Simulation summary

[DFT-PBE] CuAu-ordered Ga0.5Al0.5As: theoretical energy gap = 1.07 eV
[DFT-PBE] ordered Mg0.5Zn0.5SnO3 (R3), +2% biaxial strain in (0001), no Poisson relaxation: theoretical energy gap = 1.59 eV
[GW (G₀W₀@LDA)] CdI2-type hafnium disulphide, +3% biaxial strain in (0001), no Poisson relaxation: theoretical energy gap = 2.08 eV; vs observed: unstrained HfS2 (CdI2-type layered hexagonal, P-3m1): band gap 2.01 eV (single crystal, 300 K, optical absorption)
[HSE06@PBE] AsF5 (I4/m), at 2 GPa: theoretical energy gap = 6.03 eV
[HSE06@PBE] K2BaGeO4 (I-4), at 12 gigapascals: theoretical energy gap = 5.33 eV
[DFT-r2SCAN] AlN (aluminum nitride): theoretical energy gap = 4.90 eV; vs observed: band gap 6.19 eV (7 K)
[RPBE] Pb2MnHgO4 (P4/mmm): theoretical energy gap = 0.23 eV
[revPBE+D3] GaAlN2 (Pmc21): theoretical energy gap = 2.87 eV
[DFT-PBEsol] L10 PdFe, ↑↓↑↓ spin stacking of (110) planes: theoretical energy gap = 0.00 eV
[PBE0@PBE] ordered Na0.25Li0.75Ta0.5Nb0.5O3 (Cm), biaxially strained by +3% in the (001) plane: theoretical energy gap = 6.29 eV
[DFT-HSE06] LiBr (lithium bromide), two-dimensional crystal: theoretical energy gap = 6.54 eV
[DFT-PBE] BiScSe2Te, two-dimensional crystal: theoretical energy gap = 0.88 eV